Simulation summary

LuScSb [P4/nmm, tetragonal] by r2SCAN+rVV10 (remark: the magnetic order is undecided) → largest local moment 0.32 μB, net magnetization 0.06 T, absolute spin polarisation at the Fermi level 16 %, E(lowest non-FM order) − E(FM) 4 meV per magnetic atom
NbO2(ClO2) [Cc, monoclinic] by r2SCAN, of the electrons alone, at long wavelengths → n_max − n_min 0.301, n 2.069
NaMgBeF5 [C2/c, monoclinic], gap: G0W0 by the Bethe-Salpeter equation (on r2SCAN's bands) → lowest singlet exciton binding energy from the Bethe–Salpeter equation 1.855 eV, first bright exciton energy above S1 121 meV, energy difference ΔE between the first non-dark singlet state and the lowest singlet state 121 meV, total oscillator strength of the lowest bright exciton 1.67 per nm³, lowest bright exciton oscillator strength for optimally polarised light 5.0 per nm³, ΔEST 156.9 meV
CrSeI [P42/mmc] by r2SCAN meta-GGA → calculated density 5.35 g cm⁻³, decomposition energy (negative if stable) 36 meV/atom, crystal binding energy relative to isolated atoms 3.15 eV per atom
lanthanum oxyselenide [I4/mmm, tetragonal] by r2SCAN meta-GGA → calculated density 6.24 g cm⁻³, decomposition energy (negative if stable) -114 meV/atom, crystal binding energy relative to isolated atoms 6.61 eV per atom
Ti2Fe3Sb2 [R3m, rhombohedral] by r2SCAN meta-GGA → calculated density 7.89 g cm⁻³, decomposition energy (negative if stable) 101 meV/atom, crystal binding energy relative to isolated atoms 4.29 eV per atom, Fermi-level density of states 0.20 per eV per atom
SrPb4(PO4)3(OH) [P6_3, hexagonal] by r2SCAN meta-GGA → magnetic moment 0.00 μB per atom
normal spinel magnesium indium oxide by HSE06 hybrid DFT → calculated minimum direct energy gap 3.54 eV
lead iodide [Fm-3m, cubic] by r2SCAN+rVV10 → magnetic moment 0.00 μB per atom
LiInSn4 [P4/mmm, tetragonal] by r2SCAN meta-GGA → width of the spectral range with hyperbolic behavior 0.00 eV, CIELAB chroma 0.00, L* value 91, a* value 0.00, CIELAB yellow-blue coordinate b* 0.00, smallest principal value of ħω_p 3.78 eV
AgSb2Se3Br [P21/m] by r2SCAN+rVV10 → atomic volume 26.5 Å^3/atom
NaInTe2 [I-42d, tetragonal] by r2SCAN+rVV10 → atomic volume 37.2 Å^3/atom; vs experiment: NaInTe2 (I4/mcm): volume = 31.53 Å³/atom (diffraction)
Be10P2Se7 [P3m1, trigonal] by r2SCAN+rVV10 → calculated density 3.81 g cm⁻³, decomposition energy (negative if stable) 39 meV/atom, crystal binding energy relative to isolated atoms 4.16 eV per atom
BiMnCrS4 [P2/m, monoclinic] by HSE06 hybrid DFT → calculated VBM–CBM gap 0.00 eV
LuBi2ReO8 [C2, monoclinic] by r2SCAN meta-GGA → atomic volume 21.2 Å^3/atom
Ba2TlSn4Bi [R-3m] by r2SCAN+rVV10 → magnetic moment 0.00 μB per atom
K2HfAs6O12 [P2_1/c, monoclinic], temperature: 300 by Boltzmann equation in PET-MAD, on a structure that the potential relaxed and DFT didn't → average κL at 300 K (MLIP, BTE) 0.37 W/(m·K), κL along the highest-κL direction (BTE, MLIP, 300 K) 0.45 W/(m·K), smallest eigenvalue of κ_lat (ML potential, phonon BTE, T = 300 K) 0.30 W/(m·K), κph anisotropy ratio (max/min, 300 K, MLFF + BTE) 1.51, directionally averaged lattice thermal conductivity κL of the isotopically pure crystal at 300 K from the phonon BTE with an ML potential 0.37 W/(m·K), MLIP-predicted mean relative line width of the phonon modes at 300 K from the Peierls-Boltzmann equation 6.1 %
thallium aluminum molybdate [P-3, trigonal] by r2SCAN meta-GGA → heat of formation -2.25 eV per atom
SnICl [Pnma, orthorhombic] by r2SCAN+rVV10 → magnetic moment 0.00 μB per atom
TbOsPO [P4/nmm] by r2SCAN meta-GGA → calculated density 10.44 g cm⁻³, decomposition energy (negative if stable) -8 meV/atom, Fermi-level density of states 0.18 per eV per atom
CaCdI4 [P2/m] by r2SCAN+rVV10 → conduction-band effective mass 0.65 m₀
ordered Cd0.5Zn0.5GeO3 [R3, rhombohedral] by HSE06 hybrid DFT → atomic volume 10.6 Å^3/atom
Hf6Be23 [Fm-3m] by r2SCAN meta-GGA → calculated density 6.78 g cm⁻³, decomposition energy (negative if stable) 34 meV/atom, crystal binding energy relative to isolated atoms 4.53 eV per atom, Fermi-level density of states 0.31 per eV per atom
cubic sodium thioantimonate by HSE06 hybrid DFT → atomic volume 23.4 Å^3/atom; vs experiment: Na3SbS4 (P-421c): volume = 23.39 Å³/atom (diffraction)
Ba2LaSbO6 [R-3] by r2SCAN meta-GGA → heat of formation -2.86 eV per atom
MgPd2In2 [P-3m1, trigonal] by r2SCAN+rVV10 → magnetic moment 0.00 μB per atom
Zr6CoSb2 [P-62m, hexagonal] by r2SCAN meta-GGA → calculated density 7.38 g cm⁻³, decomposition energy (negative if stable) -34 meV/atom, crystal binding energy relative to isolated atoms 5.49 eV per atom, Fermi-level density of states 0.66 per eV per atom
ordered Na0.5Li0.5F [P3m1, trigonal] by r2SCAN+rVV10 → atomic volume 11.3 Å^3/atom
YTc2Si2B [P4/mmm, tetragonal] by r2SCAN meta-GGA → atomic volume 15.2 Å^3/atom
CsY(CN2)F2 [P4/nmm, tetragonal] by r2SCAN meta-GGA → heat of formation -2.19 eV per atom
ThTcSi [P4/nmm] by DFT (PBEsol) → calculated density 9.78 g cm⁻³, Fermi-level density of states 0.90 per eV per atom
Tl3OBr [Pmma] by r2SCAN+rVV10 → larger of the average electron and hole effective masses 0.40 m₀